Calculated properties

formula, space group, system, functional, result, measured
hexagonal close-packed Ca, -, initial space group Cmcm, MACE-MPA-0 (machine-learned potential), mean atomic volume 42.5 Å³/atom, Ca (Fm-3m): volume 43.34 Å³/atom (diffraction)
SnIn2, "Fm-3m, No. 225", -, r2SCAN+D3(BJ)-ATM, theoretical bandgap energy 0.00 eV, -